Simulation summary

With SevenNet-0 (machine-learned potential), we obtain for ZrCoGe$_{2}$ (space group P4/nmm, #129) a volume of 16 Å³/atom.
In experiments on InN (phase not stated), the band gap is 0.7 eV (approximate, revised value). With revTPSS, we obtain for InN (indium(III) nitride) (space group P6$_{3}$/mmc, #194) a calculated band gap of 0.0 eV.
Experiment gives unstrained VMnFeGa (alloy, disordered L2_1-type Heusler, Fe/Mn mixed 50:50, Fm-3m) a saturation moment per atom of 0.23 μB (5 K, isothermal magnetization). With MS-B86bl, we obtain for VMnFeGa (space group F-43m, #216) (+2.4% [111] uniaxial strain) (remark: doubtful) a magnetic moment of 0.2 μB/atom.
With rev-vdW-DF2, we obtain for MnV$_{2}$O$_{2}$F$_{8}$ (space group C2/m, #12) (at p = 1 GPa) a magnetic moment of 0.4 μB/atom.
With PBEsol+SOC, we obtain for Pt$_{5}$NiZn$_{4}$ (space group P4/mmm, #123) a magnetic moment of 0.1 μB/atom.
Calculations on BiF3 (space group Cmcm) with DD-RSH-CAM yield a calculated band gap of 8.1 eV.
Calculations on MnCo$_{2}$Mg$_{3}$ (space group P4/mmm, #123) (keeping the MnCo$_{2}$Tl$_{3}$ lattice) with PBEsol+SOC yield a magnetic moment of 1.1 μB/atom.
Calculations on ordered Cd$_{0.375}$Zn$_{0.625}$Te (space group R3m, #160) (at p = 1.5 GPa) with r²SCAN yield a volume of 30 Å³/atom.
Calculations on CsCl-type HfIr with r²SCAN yield a calculated band gap of 0.0 eV.
Calculations on BaSn$_{2}$Te$_{3}$ (space group P-3m1, #164) (P-3m1 ordering, 33% unlike pairs) with PBEsol yield a calculated band gap of 0.7 eV.
Calculations on BaAg$_{2}$SbSi (space group I4mm, #107) (keeping the BaAg$_{2}$GeSi lattice) with r²SCAN yield a density of states within about 0.2 eV of the Fermi level of 0.272 states/eV per atom.
Calculations on Fe$_{5}$Si (space group P-3m1, #164) (-0.5% (0001) biaxial strain) with WC yield a calculated band gap of 0.0 eV.